Simulation summary

| compound | symmetry | case | theory | result | experiment |
|---|---|---|---|---|---|
| Pd2Au8Al | P-1 | neutral Au vacancy (site 4 of 4), 33-atom cell | DFT-HSE06 | density of states N(E) averaged over approximately EF ± 0.4 eV 0.283 states/eV per atom | - |
| intermetallic Hf₃CuGa₃ | C2/m | Ta_Hf (9-fold site), sublattice concentration 1/18 | r2SCAN+SOC | density of states N(E) averaged over approximately EF ± 0.4 eV 0.522 states/eV per atom | - |
| intermetallic VPd₂Ag | Cmmm | - | BEEF-vdW | density of states N(E) averaged over approximately EF ± 0.4 eV 0.944 states/eV per atom | - |
| tin zirconium molybdenum sulfide SnZr₂MoS₈ | C2/m | Zrᵢ[0], 24-atom supercell | DFT-r2SCAN | density of states N(E) averaged over approximately EF ± 0.4 eV 0.399 states/eV per atom | - |
| titanium iridium silicide Ti₂IrSi₂ | C2/m | - | DFT (LDA) | density of states N(E) averaged over approximately EF ± 0.4 eV 0.651 states/eV per atom | - |
| manganese aluminum | P4/mmm | Pt_Al, sublattice concentration 1/16 | DFT-HSE06 | density of states N(E) averaged over approximately EF ± 0.4 eV 0.398 states/eV per atom; spin polarization P close to the Fermi level -35.76 %; total spin magnetic moment of the cell 54.66 μ_B; max. atomic spin moment ms 3.692 μ_B | - |
| Mg2Rh3Si | Cmmm | neutral Mg vacancy (next to 4 Mg, 8 Rh and 2 Si), 36-atom cell | TASK | density of states N(E) averaged over approximately EF ± 0.4 eV 0.278 states/eV per atom | - |
| NbIr | P4/mmm | Zr substituting for Ir, 1 in 16 | DFT-PBEsol | density of states N(E) averaged over approximately EF ± 0.4 eV 0.745 states/eV per atom | - |
| intermetallic CaAuBi | Cmc2₁ | Mg_Au, sublattice concentration 1/8 | rev-vdW-DF2 | density of states N(E) averaged over approximately EF ± 0.4 eV 0.301 states/eV per atom | - |
| Zr₄InGeN₂ | P-6m2 | Nᵢ[0], 32-atom supercell | DFT-r2SCAN | density of states N(E) averaged over approximately EF ± 0.4 eV 0.399 states/eV per atom | - |
| calcium nickel silver antimonide Ca₂Ni₃AgSb₄ | P-4m2 | Pt_Ag, sublattice concentration 1/4 | r2SCAN+SOC | density of states N(E) averaged over approximately EF ± 0.4 eV 0.467 states/eV per atom | - |
| titanium disilicide | P2₁/m | - | DFT-r2SCAN | density of states N(E) averaged over approximately EF ± 0.4 eV 0.264 states/eV per atom; Hill-averaged shear modulus GH 114.9 GPa; Young's modulus (Voigt–Reuss–Hill average) 268.2 GPa; Poisson's ratio (Voigt–Reuss–Hill average) 0.168; polycrystalline longitudinal sound velocity 8.412 km s⁻¹; vt (polycrystal) 5.315 km s⁻¹ | TiSi2 (Fddd): shear modulus = 115 GPa, Poisson's ratio = 0.24, longitudinal speed of sound = 8.63 km/s (at room temperature, from the elastic constants, on a single crystal), transverse speed of sound = 5.345 km/s (single crystal, Hill average of Nakamura's measured single-crystal elastic constants); TiSi2 (orthorhombic, Fddd): Young's modulus = 270 GPa |
| intermetallic TiTaAl₄ | Cmcm | Nᵢ[0], 36-atom supercell | DFT-HSE06 | density of states N(E) averaged over approximately EF ± 0.4 eV 0.350 states/eV per atom | - |
| intermetallic HfCoAl₂ | P4/mmm | v_Co[0], 32-atom supercell | DFT-PBEsol | density of states N(E) averaged over approximately EF ± 0.4 eV 0.626 states/eV per atom; spin polarization P close to the Fermi level -1.32 %; max. atomic spin moment ms 0.436 μ_B | - |
| niobium nickel indium carbide Nb₄NiInC₂ | P-6m2 | Oᵢ[0], 32-atom supercell | OFR2 | density of states N(E) averaged over approximately EF ± 0.4 eV 0.518 states/eV per atom | - |
| Rh2PdAl3 | P4/mmm | Hg substituting for Al (8-fold site), 8.33% Hg | DFT-PBEsol | density of states N(E) averaged over approximately EF ± 0.4 eV 0.370 states/eV per atom | - |